First-principles data

According to r2SCAN meta-GGA, Co10Ni5Pt4Ge (space group P4/mmm) (remark: the magnetic order is undecided) has a maximum magnetic moment on an individual atom of 2.13 μ_B, a spontaneous magnetization of 1.15 T, a spin polarization ratio at the Fermi energy (absolute value) of 62 % and an energetic preference for ferromagnetism over the lowest-lying alternative ordering of 2 meV per magnetic atom. At the HSE06 hybrid DFT level, Li<sub>4</sub>Mn(PO<sub>4</sub>)P (space group P-42<sub>1</sub>m) shows a maximum magnetic moment on an individual atom of 4.22 μ_B, a spontaneous magnetization of 0.00 T and an energetic preference for ferromagnetism over the lowest-lying alternative ordering of -333 meV per magnetic atom. According to the RPA on a second structure type (on r2SCAN's orbitals), HgAuTe<sub>2</sub> (space group R-3m) (type: chalcopyrite) has a chalcopyrite-phase relative energy from the random phase approximation (RPA) of 30 meV atom⁻¹ and an unsigned energy difference vs. the chalcopyrite structure (RPA) of 30 meV atom⁻¹. According to r2SCAN+rVV10, Ag2TaSbO6 (space group Pbca) has a mass per unit volume of 8.05 g/cm3 and a cohesive energy E<sub>c</sub> of 5.16 eV atom⁻¹. At the DFT (PBEsol) level, CrNiSi (space group Pnma) shows a mass per unit volume of 6.63 g/cm3, an E<sub>compound</sub> − E<sub>competing</sub> phases of 108 meV atom⁻¹ and a D(E<sub>F</sub>) of 0.58 per eV per atom. According to CCSD(T) on pairs of molecules (with Hartree-Fock, MP2 and D4 for the rest), orthorhombic elemental iodine has a lattice energy at the CCSD(T) level of 67.0 kJ/mol. At the r2SCAN+DMFT at 600 K with a fixed double counting, paramagnetic level, Hf<sub>2</sub>Zr<sub>2</sub>Mn<sub>6</sub>InGa (space group P-3m1) shows a DMFT spectral gap in the paramagnetic state of 0.0 eV and a local magnetic moment at long times in dynamical mean-field theory of 1.80 μ_B. At the r2SCAN meta-GGA level, La<sub>2</sub>AlWN<sub>5</sub> (space group P2<sub>1</sub>/m) shows a magnetic moment per atom of 0.00 μ_B/atom. According to r2SCAN meta-GGA, HfMo<sub>2</sub>Mn (space group P1) has a formation energy per atom of -0.09 eV atom⁻¹. According to DFT-LDA, vanadium(IV) selenide (space group P-3m1) has a volume per atom of 18.1 A^3/atom. At the r2SCAN meta-GGA level, Fe<sub>3</sub>CoRuAl<sub>5</sub> (space group Pm) shows a formation energy per atom of -0.37 eV atom⁻¹. According to r2SCAN+rVV10, Ba<sub>3</sub>Mn<sub>2</sub>Cu<sub>4</sub>As<sub>2</sub>Te<sub>4</sub> (space group I4/mmm) has a magnetic moment per atom of 0.00 μ_B/atom. According to r2SCAN+rVV10, Cu3WSe5 (space group P-1) has a formation energy per atom of -0.32 eV atom⁻¹. According to r2SCAN meta-GGA, GaAlS<sub>3</sub> (space group Cc) has a formation energy per atom of -1.03 eV atom⁻¹. According to r2SCAN meta-GGA, the (111) facet of PtGeF<sub>6</sub> (space group Fm-3m) (remark: perhaps lowered by a distortion) has a surface energy of 0.25 J/m2. According to r2SCAN+U, ferric fluoride (space group I4<sub>1</sub>/amd) has a maximum magnetic moment on an individual atom of 4.07 μ_B, a spontaneous magnetization of 0.00 T and an energetic preference for ferromagnetism over the lowest-lying alternative ordering of -143 meV per magnetic atom. As measured, FeF3 (Fd-3m) has an ordered moment of 3.32 μB (for Fe, by neutron scattering). As measured, FeF3 (R-3c) has a saturation magnetisation of 0.004 T (300 K, weak ferromagnetic moment).